Simulation summary

Bi4TiS8 [F-43m]
functional: DFT-r2SCAN
V/N: 28.1 A^3/atom

Ni2B [Pa-3]
functional: DFT-r2SCAN
V/N: 9.3 A^3/atom
observed: Ni2B (I4/mcm): volume = 8.82 Å³/atom (diffraction)